Computed values

| Formula | Space group | Case | Theory | Computed band-gap energy [eV] | observed |
|---|---|---|---|---|---|
| BeMgSe2 | P-4m2 | - | r²SCAN50 | 6.2 | - |
| orthorhombic B<sub>4</sub>PAs<sub>2</sub>Sb | #25 | - | DFT-PBEsol | 0.6 | - |
| orthorhombic VGe<sub>2</sub> | #70 | - | DFT-HSE06 | 0.0 | - |
| WMo2Ta | P4/mmm | on the lattice of WMo2Cr | DFT-PBEsol | 0.0 | - |
| Ni3PdIn8 | Pm-3m | - | SCAN+rVV10 | 0.0 | - |
| orthorhombic SnZrS<sub>2</sub>Se<sub>2</sub> | #44 | - | PBE0 | 1.3 | - |
| CaAg2GeS4 | I222 | -0.75% uniaxial strain along [100] | DFT-HSE06 | 1.3 | - |
| orthorhombic TeO<sub>3</sub> | #58 | - | DD-PBE0+SOC | 3.2 | TeO3 (VF3-type rhombohedral (phase I, beta-TeO3), R-3c): band gap = 3.25 eV (powder) |
| monoclinic MoCrLa<sub>2</sub>O<sub>8</sub> | #5 | uniaxially strained by +3% along [001] | DFT-PBEsol | 0.0 | - |
| MgZn5S3Se3 | P3m1 | +2.4% biaxial strain in the (0001) plane, other dimensions held | DD-RSH-CAM | 3.3 | - |
| cubic CoIrMnSi | #216 | at p = 12 GPa | HISS | 0.0 | - |
| cubic InAgNiMg | #216 | - | DFT-r2SCAN | 0.0 | - |
| trigonal Mo<sub>2</sub>AlKO<sub>8</sub> | #164 | - | LC-ωPBE | 11.3 | - |
| trigonal Al<sub>2</sub>LaSi<sub>2</sub> | #164 | under biaxial strain of +1% in the (0001) plane | HISS | 0.0 | - |
| rhombohedral S | R-3 | at 2 GPa | rVV10 | 1.6 | S (Fddd) at ambient pressure: band gap = 2.65 eV (298 K) |
| trigonal AlInAg<sub>2</sub>O<sub>4</sub> | #164 | cell parameters taken from Ag<sub>2</sub>InGaO<sub>4</sub> | DFT-r2SCAN | 1.1 | - |